According to PET-MAD-S 1.6+D3(BJ) (machine-learned potential), C15H7Cl2N4O2 in P21/c has a mean atomic volume of 11.8 Å3/atom. When it is measured, the volume is 11.85 Å³/atom (293 K, diffraction).

According to r2SCAN, columbite-type SnO2 ((100) biaxial strain, ε = -3%) has a mean atomic volume of 11.6 Å3/atom. Experiment gives unstrained SnO2 (P42/mnm) a volume of 11.92 Å³/atom (diffraction).

According to SG4, In4AlSb5 in Cm has a mean atomic volume of 33.3 Å3/atom.

At the PET-OMat-S (machine-learned potential) level, Hf2Ta6SiGe3 in C2 shows a mean atomic volume of 17.3 Å3/atom.

At the PBEsol level, La4Ru4AlGa in C2 (-1.2% biaxial strain in the (100) plane) shows a mean atomic volume of 21.0 Å3/atom.

At the rev-vdW-DF2 level, Ag2BiF8 in C2/m shows a mean atomic volume of 15.6 Å3/atom.

According to PBEsol, Pt2CoNi9 in P4/mmm has a mean atomic volume of 11.2 Å3/atom.

According to rev-vdW-DF2, BiSb2Te4 in R-3m has a mean atomic volume of 33.0 Å3/atom.

At the r2SCAN level, Ag2In2GaSn3 in C222 ((100) biaxial strain, ε = +1%) shows a mean atomic volume of 23.5 Å3/atom.

According to r2SCAN+rVV10, CdHg4SeTe4 in Imm2 has a mean atomic volume of 33.4 Å3/atom.

At the PBEsol level, Nb4Co5Ni3 in Pm shows a mean atomic volume of 12.3 Å3/atom.

At the rev-vdW-DF2 level, NbSn2S2Se4 in P3m1 ((0001) biaxial strain, ε = -2.4%) shows a mean atomic volume of 22.3 Å3/atom.

At the r2SCAN level, CdHg3ZnTe5 in R3m shows a mean atomic volume of 34.1 Å3/atom.

According to MACE-MPA-0 (machine-learned potential), HfMo2C2 in R-3m has a mean atomic volume of 12.4 Å3/atom.

According to r2SCAN, chalcopyrite BeCN2 in I-42d has a mean atomic volume of 6.1 Å3/atom.

According to r2SCAN+rVV10, CuAlOSe in P4/nmm (at 0.5 GPa) has a mean atomic volume of 13.4 Å3/atom.

At the r2SCAN level, Sn3S2Se in C2/c shows a mean atomic volume of 25.4 Å3/atom.

At the CHGNet 0.3.0 (machine-learned potential) level, O3-NaNiO2 in R-3m shows a mean atomic volume of 10.3 Å3/atom. In experiments on NaNiO2 (C2/m), the volume is 9.98 Å³/atom (diffraction).

According to PET-OMat-S (machine-learned potential), Cu3In4Sn in P4mm has a mean atomic volume of 20.3 Å3/atom.

At the r2SCAN level, AuAg3 in Pmm2 shows a mean atomic volume of 17.4 Å3/atom.

At the LDA level, KNbS3 in Amm2 (-2.4% uniaxial strain along [001]) shows a mean atomic volume of 21.8 Å3/atom.

According to PBEsol, Ti2CGe MAX phase has a mean atomic volume of 13.0 Å3/atom.

According to PET-MAD-S 1.6 (machine-learned potential), In2Ga2Al2AsN5 in C2 has a mean atomic volume of 13.9 Å3/atom.

According to PBEsol, Ti2CrGa2 in P4/mbm has a mean atomic volume of 15.0 Å3/atom.